Simulation summary

r2SCAN+U predicts that MgCoGe2O6 (space group P-1) has a Pugh's ratio B/G of 2.01, a longitudinal acoustic velocity of 6.71 km/s, a transverse sound velocity of 3.67 km/s, an average elastic wave velocity vm of 4.09 km/s, a Debye temperature TD of 548 K and a minimum lattice thermal conductivity κ_min of 1.6 W/m·K.
DFT (r2SCAN) gives Ti5In2Al (space group I4/mmm) (remark: metallic, and in good metals electrons carry most of the heat) a Pugh's ratio B/G of 1.98, a longitudinal acoustic velocity of 5.54 km/s, a transverse sound velocity of 3.04 km/s, an average elastic wave velocity vm of 3.39 km/s, a Debye temperature TD of 385 K and a minimum lattice thermal conductivity κ_min of 0.94 W/m·K.
DFT (r2SCAN) gives Sr2Ca3Rh2 (space group C2/m) (remark: metallic, and in good metals electrons carry most of the heat) a Pugh's ratio B/G of 2.00, a longitudinal acoustic velocity of 3.58 km/s, a transverse sound velocity of 1.96 km/s, an average elastic wave velocity vm of 2.19 km/s, a Debye temperature TD of 209 K and a minimum lattice thermal conductivity κ_min of 0.43 W/m·K.
Experiment gives CdSe (P63mc) a longitudinal speed of sound of 3.63 km/s, a transverse speed of sound of 1.54 km/s (single crystal, 300 K, piezoelectrically active shear mode), a mean speed of sound of 1.831 km/s (polycrystal, 295 K, ultrasonic pulse-echo) and a Debye temperature of 182 K. r2SCAN+rVV10 gives CdSe (space group R3m) a Pugh's ratio B/G of 3.81, a longitudinal acoustic velocity of 3.61 km/s, a transverse sound velocity of 1.59 km/s, an average elastic wave velocity vm of 1.80 km/s, a Debye temperature TD of 175 K and a minimum lattice thermal conductivity κ_min of 0.41 W/m·K.
r2SCAN+rVV10 gives BaAs3 (space group C2/m) a Pugh's ratio B/G of 1.66, a longitudinal acoustic velocity of 3.74 km/s, a transverse sound velocity of 2.16 km/s, an average elastic wave velocity vm of 2.40 km/s, a Debye temperature TD of 237 K and a minimum lattice thermal conductivity κ_min of 0.49 W/m·K.
DFT (r2SCAN) gives Sr2Ni2GeN (space group Immm) (remark: metallic, and in good metals electrons carry most of the heat) a Pugh's ratio B/G of 2.01, a longitudinal acoustic velocity of 4.88 km/s, a transverse sound velocity of 2.67 km/s, an average elastic wave velocity vm of 2.97 km/s, a Debye temperature TD of 331 K and a minimum lattice thermal conductivity κ_min of 0.79 W/m·K.
DFT (r2SCAN) predicts that CaYRh2Ga (space group Imm2) (remark: metallic, and in good metals electrons carry most of the heat) has a Pugh's ratio B/G of 2.64, a longitudinal acoustic velocity of 4.68 km/s, a transverse sound velocity of 2.35 km/s, an average elastic wave velocity vm of 2.63 km/s, a Debye temperature TD of 288 K and a minimum lattice thermal conductivity κ_min of 0.71 W/m·K.
r2SCAN+U predicts that Sr2MnMoO6 (space group P1) has a Pugh's ratio B/G of 2.08, a longitudinal acoustic velocity of 6.31 km/s, a transverse sound velocity of 3.41 km/s, an average elastic wave velocity vm of 3.81 km/s, a Debye temperature TD of 487 K and a minimum lattice thermal conductivity κ_min of 1.3 W/m·K.
DFT (r2SCAN) predicts that Ti2CrIn (space group P4/mmm) (remark: metallic, and in good metals electrons carry most of the heat) has a Pugh's ratio B/G of 1.83, a longitudinal acoustic velocity of 5.65 km/s, a transverse sound velocity of 3.17 km/s, an average elastic wave velocity vm of 3.53 km/s, a Debye temperature TD of 413 K and a minimum lattice thermal conductivity κ_min of 1.0 W/m·K.
DFT (r2SCAN) gives YMgGa (space group P-62m) (remark: metallic, and in good metals electrons carry most of the heat) a Pugh's ratio B/G of 1.20, a longitudinal acoustic velocity of 5.49 km/s, a transverse sound velocity of 3.44 km/s, an average elastic wave velocity vm of 3.79 km/s, a Debye temperature TD of 400 K and a minimum lattice thermal conductivity κ_min of 0.86 W/m·K.
r2SCAN+rVV10 gives CuAuTe4 (space group P2/c) (remark: metallic, and in good metals electrons carry most of the heat) a Pugh's ratio B/G of 1.55, a longitudinal acoustic velocity of 3.07 km/s, a transverse sound velocity of 1.81 km/s, an average elastic wave velocity vm of 2.00 km/s, a Debye temperature TD of 199 K and a minimum lattice thermal conductivity κ_min of 0.42 W/m·K.
Measurements on Sr2ZnSb2 (P63/mmc) find a longitudinal speed of sound of 3.767 km/s (polycrystal, 295 K, ultrasonic pulse), a transverse speed of sound of 2.174 km/s (polycrystal, 295 K, ultrasonic pulse) and a Debye temperature of 227 K (polycrystal, from elastic constants, from room-temperature ultrasonic sound velocities). r2SCAN+rVV10 gives Sr2ZnSb2 (space group Cmc2_1) a Pugh's ratio B/G of 1.72, a longitudinal acoustic velocity of 3.65 km/s, a transverse sound velocity of 2.09 km/s, an average elastic wave velocity vm of 2.32 km/s, a Debye temperature TD of 218 K and a minimum lattice thermal conductivity κ_min of 0.43 W/m·K.
DFT (r2SCAN) gives Y2Ni16Ga (space group R3m) (remark: metallic, and in good metals electrons carry most of the heat) a Pugh's ratio B/G of 2.13, a longitudinal acoustic velocity of 5.74 km/s, a transverse sound velocity of 3.08 km/s, an average elastic wave velocity vm of 3.44 km/s, a Debye temperature TD of 443 K and a minimum lattice thermal conductivity κ_min of 1.2 W/m·K.
DFT (r2SCAN) gives Co2NiGa4 (space group I4/mmm) (remark: metallic, and in good metals electrons carry most of the heat) a Pugh's ratio B/G of 2.17, a longitudinal acoustic velocity of 5.48 km/s, a transverse sound velocity of 2.93 km/s, an average elastic wave velocity vm of 3.27 km/s, a Debye temperature TD of 413 K and a minimum lattice thermal conductivity κ_min of 1.1 W/m·K.
DFT (r2SCAN) predicts that Fe4Co3 (space group I4/mmm) (remark: metallic, and in good metals electrons carry most of the heat) has a Pugh's ratio B/G of 1.80, a longitudinal acoustic velocity of 6.46 km/s, a transverse sound velocity of 3.65 km/s, an average elastic wave velocity vm of 4.06 km/s, a Debye temperature TD of 536 K and a minimum lattice thermal conductivity κ_min of 1.5 W/m·K.
DFT (r2SCAN) predicts that Fe5RuAl6 (space group P2/m) (remark: metallic, and in good metals electrons carry most of the heat) has a Pugh's ratio B/G of 1.47, a longitudinal acoustic velocity of 6.77 km/s, a transverse sound velocity of 4.05 km/s, an average elastic wave velocity vm of 4.48 km/s, a Debye temperature TD of 575 K and a minimum lattice thermal conductivity κ_min of 1.5 W/m·K.